{"formula": "C6H4ClNO2", "sg": "P1", "xc": "r2SCAN+D3(BJ)", "remark": "without LO-TO splitting", "highest zone-center phonon frequency [cm⁻¹]": 3221}
{"formula": "Pb3SeTe2", "sg": "Immm", "xc": "PET-MAD-S 1.6 (machine-learned potential)", "remark": "without LO-TO splitting", "highest zone-center phonon frequency [cm⁻¹]": 110}
{"formula": "Ga3Al3InP4Sb3", "sg": "Cm", "case": "+3% biaxial strain in the (001) plane", "xc": "PBEsol", "remark": "without LO-TO splitting", "highest zone-center phonon frequency [cm⁻¹]": 394}
{"formula": "AsTe2", "sg": "C2/m", "case": "on the lattice of SbTe2", "xc": "PET-OMAD-S+D3(BJ) (machine-learned potential)", "remark": "without LO-TO splitting", "highest zone-center phonon frequency [cm⁻¹]": 195}
{"formula": "ZnHg3Se4", "sg": "I-42m", "xc": "LDA", "remark": "without LO-TO splitting", "highest zone-center phonon frequency [cm⁻¹]": 216}
{"formula": "orthorhombic GeTe", "xc": "rVV10", "remark": "doubtful: a label or description may not fit the structure that was computed; without LO-TO splitting", "highest zone-center phonon frequency [cm⁻¹]": 140, "experiment": "GeTe (rhombohedral ferroelectric, R3m): highest zone-centre phonon 127 cm⁻¹ (Raman scattering)"}
{"formula": "Cu8Ir", "sg": "I4/mmm", "case": "+1.5% uniaxial strain along [110], other dimensions held", "xc": "r²SCAN", "remark": "without LO-TO splitting", "highest zone-center phonon frequency [cm⁻¹]": 232}
{"formula": "Cs2ThBr5I", "sg": "I4mm", "case": "-1.6% uniaxial strain along [100]", "xc": "PBE0", "remark": "without LO-TO splitting", "highest zone-center phonon frequency [cm⁻¹]": 188}
{"formula": "WMo3Ti2C3", "sg": "P3m1", "xc": "PET-OMAD-S (machine-learned potential)", "remark": "without LO-TO splitting", "highest zone-center phonon frequency [cm⁻¹]": 671}
{"formula": "Cu2NaKSe2", "sg": "P-3m1", "xc": "PBEsol+D3(BJ)", "remark": "without LO-TO splitting", "highest zone-center phonon frequency [cm⁻¹]": 227}
{"formula": "CH4", "sg": "I-43m", "case": "at 1.5 GPa", "xc": "PBEsol+D3(BJ)", "remark": "without LO-TO splitting", "highest zone-center phonon frequency [cm⁻¹]": 3088}
{"formula": "SrCaAg2Cl6", "sg": "R3", "xc": "MACE-MPA-0 (machine-learned potential)", "remark": "without LO-TO splitting", "highest zone-center phonon frequency [cm⁻¹]": 218}
{"formula": "Ga4Al4P3As5", "sg": "Cm", "xc": "PBEsol", "remark": "without LO-TO splitting", "highest zone-center phonon frequency [cm⁻¹]": 427}
{"formula": "YLaMg", "sg": "I4mm", "case": "+1.12% shear strain between [110] and [001]", "xc": "PBEsol", "remark": "without LO-TO splitting", "highest zone-center phonon frequency [cm⁻¹]": 220}
{"formula": "L21 SnCo2Nb", "xc": "r²SCAN", "remark": "without LO-TO splitting", "highest zone-center phonon frequency [cm⁻¹]": 205}
{"formula": "Lu3LaS8", "sg": "P1", "xc": "MACE-MPA-0 (machine-learned potential)", "remark": "without LO-TO splitting", "highest zone-center phonon frequency [cm⁻¹]": 489}
{"formula": "AlB2-type ZrB2", "sg": "P6/mmm", "case": "+3% shear strain between [0001] and [1-100]", "xc": "PET-MAD-S 1.6 (machine-learned potential)", "remark": "without LO-TO splitting", "highest zone-center phonon frequency [cm⁻¹]": 690}
{"formula": "Al5Ga3", "sg": "Cmmm", "xc": "PET-OMAD-S (machine-learned potential)", "remark": "without LO-TO splitting", "highest zone-center phonon frequency [cm⁻¹]": 273}
{"formula": "W3Ta", "sg": "Pmm2", "xc": "PBEsol", "remark": "without LO-TO splitting", "highest zone-center phonon frequency [cm⁻¹]": 245}
{"formula": "ScSrF5", "sg": "P-1", "xc": "PBEsol", "remark": "without LO-TO splitting", "highest zone-center phonon frequency [cm⁻¹]": 502}
{"formula": "Co4Rh", "sg": "R-3m", "xc": "PBEsol", "remark": "without LO-TO splitting", "highest zone-center phonon frequency [cm⁻¹]": 282}
{"formula": "CuPd2Zn", "sg": "Fm-3m", "case": "+0.8% biaxial strain in the (110) plane", "xc": "PBEsol", "remark": "without LO-TO splitting", "highest zone-center phonon frequency [cm⁻¹]": 221}
{"formula": "Ba2SrCaS4", "sg": "P2/m", "case": "+2.25% uniaxial strain along [100], other dimensions held", "xc": "r²SCAN", "remark": "without LO-TO splitting", "highest zone-center phonon frequency [cm⁻¹]": 246}
{"formula": "AuCaAs", "sg": "P-6m2", "case": "+4.5% uniaxial strain along [1-100]", "xc": "r²SCAN", "remark": "without LO-TO splitting", "highest zone-center phonon frequency [cm⁻¹]": 182}
{"formula": "Hf3Se4Te2", "sg": "P-3m1", "xc": "r2SCAN+D3(BJ)", "remark": "without LO-TO splitting", "highest zone-center phonon frequency [cm⁻¹]": 222}
{"formula": "MoTa5N6", "sg": "P-6", "xc": "PBEsol", "remark": "without LO-TO splitting", "highest zone-center phonon frequency [cm⁻¹]": 685}
{"formula": "high-pressure clinoenstatite (MgSiO3)", "sg": "C2/c", "case": "-2.25% biaxial strain in the (001) plane, other dimensions held", "xc": "r²SCAN", "remark": "without LO-TO splitting", "highest zone-center phonon frequency [cm⁻¹]": 1104, "experiment": "unstrained MgSiO3 (R-3): highest zone-centre phonon 802 cm⁻¹ (powder, 293 K, Raman spectroscopy)"}
{"formula": "PtCu2Al4", "sg": "Cmmm", "xc": "PBEsol", "remark": "without LO-TO splitting", "highest zone-center phonon frequency [cm⁻¹]": 377}
{"formula": "RhBa", "sg": "P63/mmc", "xc": "HSE06", "remark": "without LO-TO splitting", "highest zone-center phonon frequency [cm⁻¹]": 298}
{"formula": "ZrTiV4", "sg": "F-43m", "xc": "HSE06", "remark": "without LO-TO splitting", "highest zone-center phonon frequency [cm⁻¹]": 212}
{"formula": "Cu2TeI6", "sg": "R-3", "xc": "HSE06+D3", "remark": "without LO-TO splitting", "highest zone-center phonon frequency [cm⁻¹]": 171}
{"formula": "AlFe6Ge", "sg": "P4/mmm", "xc": "PET-OMat-S (machine-learned potential)", "remark": "without LO-TO splitting", "highest zone-center phonon frequency [cm⁻¹]": 340}